crystal  symmetry  case  functional  remark  maximum zone-center phonon frequency (no LO-TO splitting) [cm-1]  lab value
MgLaNi2Bi2  P-3m1  -  SevenNet-0 (machine-learned potential)  doubtful: it relaxed to a cell whose proportions differ from the given one's by over 8%; without LO-TO splitting  262  -
InAl3P2Sb2  Cm  (001) plane strained biaxially by +2%, remaining dimensions unchanged  DFT (r2SCAN)  without LO-TO splitting  399  -
Cu2GaBS4  I-4  -  LC-ωPBE  without LO-TO splitting  703  -
anti-ReO3 Cu3N  -  [111] axis strained by +3%, remaining dimensions unchanged  MACE-MPA-0 (machine-learned potential)  without LO-TO splitting  566  Cu3N (cubic anti-ReO3, Pm-3m): highest zone-centre phonon 629.1 cm⁻¹ (film, FTIR reflectivity and transmissivity)
BeCdSSe  Pmm2  -  DFT (LDA)  without LO-TO splitting  524  -
Rb2CdI3Cl  Immm  -  DFT (PBEsol)  without LO-TO splitting  204  -
Ag2NaInBr4  P2/m  -  DFT (r2SCAN)  without LO-TO splitting  129  -
GaB4As3Sb2  R3m  -  PET-OMat-S (machine-learned potential)  without LO-TO splitting  671  -
RhAl2In  I-4m2  -  MACE-MPA-0 (machine-learned potential)  without LO-TO splitting  271  -
GeS2  P2_1/c  -  HSE06+D3(BJ)  without LO-TO splitting  450  -
Rb2TeBr4I2  C2/m  -  DFT (r2SCAN)  without LO-TO splitting  184  -
SnSi4Ge2C  Pm  -1% biaxial strain in the (001) plane  hybrid DFT (HSE06)  without LO-TO splitting  772  -
Pb5Au2O8  I4/mmm  constrained to the Ba5Au2O8 lattice  DFT (PBEsol)  without LO-TO splitting  499  -
TiRu2PtAl2  Cmmm  -  DFT (PBEsol)  without LO-TO splitting  350  -
AlInGa2S4Se2  P1  +1.6% [010] uniaxial strain  DFT (r2SCAN)  without LO-TO splitting  430  -
RaHfO3  Pm-3m  -  PET-MAD-S 1.6 (machine-learned potential)  without LO-TO splitting  433  -